CuInGeSe$_{4}$ in I$\bar{4}$
functional: r²SCAN+rVV10
K$_{0}$: 40 GPa

Fe2As in P4/nmm
functional: DFT-r2SCAN
K$_{0}$: 107 GPa
measured: bulk modulus = 168.6 GPa (high-pressure synchrotron X-ray diffraction)